Simulation summary

Within r2SCAN+rVV10, the sodium zinc actinium sulfide Na2ZnAc2S5 (P63mc, hexagonal) is found to have a magnetic moment of 0.00 μB per atom. Within r²SCAN, Cs2C3O7 (P21, monoclinic) is found to have a formation energy of -1.64 eV per atom. Within HSE06, GeO2 (Cmcm, orthorhombic) is found to have a volume of 10.8 Å³ per atom. Experimentally, GeO2 (P42/mnm) has a volume of 9.20 Å³/atom (diffraction). Rb5I3BrCl (Imm2, orthorhombic) was studied in r2SCAN+rVV10, where its magnetic moment equals 0.00 μB per atom. Within r2SCAN+rVV10, RbAu(IO3)4 (C2, monoclinic) is found to have a density of 5.72 g/cm³, an energy above competing phases of -24 meV/atom and a cohesive energy of 2.99 eV/atom. the Hf-V-Co compound HfVCo (Cmcm, orthorhombic) was studied in r²SCAN, where its magnetic moment equals 0.00 μB per atom. Within r²SCAN, the rubidium iridium nitride Rb2IrN2 (P-3m1, trigonal) is found to have a volume of 25.0 Å³ per atom. Within r²SCAN, the lanthanum bismuth antimonide LaBiSb4 (P21/m, monoclinic) is found to have a bulk modulus of 42 GPa.